Simulation summary

DFT (PBE) gives MgZnS2 (I-42d) an average volume per atom of 21.6 Å³/atom.
r²SCAN+U predicts that rhombohedral Mn2Ni3TeO8 (R-3m) has an average volume per atom of 11.4 Å³/atom.
DFT (r2SCAN) predicts that monoclinic NaGe2N3 (Cm) has an average volume per atom of 12.2 Å³/atom.
In the lab, FeNaF3 (Cmcm) shows a volume of 11.95 Å³/atom (300 K, diffraction). DFT (r2SCAN) predicts that orthorhombic FeNaF3 (Pnma) has an average volume per atom of 12.0 Å³/atom.
DFT (r2SCAN) gives rhombohedral PbMg (R-3m) an average volume per atom of 26.0 Å³/atom.
DFT (r2SCAN) gives tetragonal Ir4SrB4 (P42/n) an average volume per atom of 13.0 Å³/atom.
In experiments on Au3CsS2 (P-3m1), the volume is 28.11 Å³/atom (diffraction). r²SCAN+rVV10 predicts that orthorhombic Au3CsS2 (Cmcm) has an average volume per atom of 31.9 Å³/atom.
DFT (r2SCAN) gives tetragonal RbSbF6 (P42/mcm) an average volume per atom of 18.3 Å³/atom.
In the lab, KPF6 (Pa-3) shows a volume of 14.32 Å³/atom (diffraction). r²SCAN+rVV10 gives trigonal KPF6 (P-3m1) an average volume per atom of 16.2 Å³/atom.
DFT (r2SCAN) gives monoclinic Sn3Rh2Cs2O10 (C2/m) an average volume per atom of 14.1 Å³/atom.
DFT (PBE) predicts that BaMgIn (Pnma) has an average volume per atom of 33.8 Å³/atom.
r²SCAN+U predicts that rhombohedral PdNiNa2F6 (R3) has an average volume per atom of 12.6 Å³/atom.